DFT results

SiO2 [Fd-3m], +4.5% uniaxial strain along [111], other dimensions held
functional: MACE-MPA-0 (machine-learned potential)
elastic strain energy: 27.20 meV/atom
longitudinal stress in uniaxial tension (+) or compression (−): 10.95 GPa

Mg2Cd3AuCu2 [#21]
functional: GGA-PBEsol
computed E_g: 0.00 eV

Co3Ni4 [#139]
functional: GGA-PBEsol
magnetic moment: 1.03 Bohr magnetons per atom

AgSn2Sb [#74]
functional: r²SCAN
ρ: 7.359 g/cm3
mean nearest-neighbour distance: 2.923 Å
a: 8.505 Å
lattice parameter b: 11.87 Å
length of lattice vector c: 8.353 Å

Pb3HgSSe3 [Pm]
functional: M06-HF
optical absorption threshold at 10 per micron: 6.468 eV
reflectance at 589 nm: 14.64 %
589 nm refractive index: 2.240
extinction coefficient k at 589 nm: 0.000
193 nm refractive index: 3.325
extinction coefficient k at 193 nm: 0.066

Rb2Ga2PbSn [#99]
functional: HSE
remark: doubtful: it includes the strain energy of another functional's geometry
formation enthalpy: -0.17 eV atom⁻¹

MnZrO3 [#161]
functional: GGA-PBEsol
formation enthalpy: -2.62 eV atom⁻¹

Ga6PSb5 [#47], on the lattice of In6PSb5
functional: GGA-PBEsol
computed E_g: 0.00 eV

Ba3As2S8 [P-3m1], +1.5% biaxial strain in the (0001) plane, other dimensions held
functional: mBJ
electron effective mass m*: 0.51 m_e

InTeBr [#12]
functional: rMS-RPBEl
electron effective mass m*: 0.47 m_e

SrLaO4 [#12], C2/m order with 54% unlike pairs
functional: N12
computed E_g: 0.00 eV

CoPt3 [Pm-3m]
functional: GGA-PBEsol
C12: 215.6 GPa
C44: 130.8 GPa
max. atomic spin moment m_s: 1.905 μB
isotropic Poisson ratio (VRH): 0.325
polycrystalline longitudinal sound velocity: 4.620 km/s
S-wave velocity of the polycrystalline material: 2.350 km/s
measured: C44 = 102 GPa (L12 ordered (Cu3Au type), single crystal, 300 K, inelastic neutron scattering), ordered moment = 1.64 μB (L1_2 ordered, for Co, bulk, chemically ordered, polarized neutron scattering)

CaTeSe2 [P4mm]
functional: GGA-PBEsol
formation enthalpy: -0.84 eV atom⁻¹

Ru3PdGa4 [#166]
functional: r²SCAN
formation enthalpy: -0.45 eV atom⁻¹

MoCo2Pt [#139], at 7.5 GPa
functional: EAM (force field)
remark: doubtful
mean atomic volume: 12.6 Å^3/atom

Cu2HgSiSe4 [I-42m]
functional: WC
remark: without LO-TO splitting
maximum zone-center phonon frequency (no LO-TO splitting): 400 cm-1

WCu3Al2 [#194]
functional: GGA-PBEsol
mean atomic volume: 13.1 Å^3/atom

Zr4MoIr3 [I4/mmm]
functional: r²SCAN
mean atomic volume: 17.9 Å^3/atom

CoPtPd2 [#119]
functional: HSEsol
magnetic moment: 0.79 Bohr magnetons per atom

TiNi6Zn [P-6m2]
functional: SevenNet-l3i5 (machine-learned potential)
C44: 49.04 GPa
isotropic Poisson ratio (VRH): 0.357
polycrystalline longitudinal sound velocity: 5.730 km/s
S-wave velocity of the polycrystalline material: 2.699 km/s
Debye temperature (elastic): 400.4 K

NaClF [I4/mmm], -1.6% biaxial strain in the (110) plane
functional: HSE
a: 3.366 Å
length of lattice vector c: 18.53 Å
ρ: 2.451 g/cm3
longest Na bond length in the first coordination shell: 2.416 Å
strain perpendicular to the (110) plane: 1.326 %

AgAuCu3In [#156]
functional: HSEsol
D(E) averaged from about 0.2 eV below to about 0.2 eV above E_F: 0.232 states/eV per atom

La2Nb2SiO9 [#12]
functional: HSE
computed E_g: 1.08 eV

chalcostibite CuSbS2 [Pnma], at 4.5 GPa
functional: HSE
a: 5.901 Å
lattice parameter b: 3.727 Å
length of lattice vector c: 14.17 Å
ρ: 5.318 g/cm3
mean nearest-neighbour distance: 2.316 Å
distance from sulfur to the closest atom in its first coordination shell: 2.268 Å
measured: CuSbS2 (chalcostibite, Pnma) at ambient pressure: density = 4.959 g/cm³ (natural mineral, specific gravity); CuSbS2 (orthorhombic chalcostibite, Pnma): a = 6.021, b = 3.802, c = 14.501 Å (powder XRD, on the paper's own axes)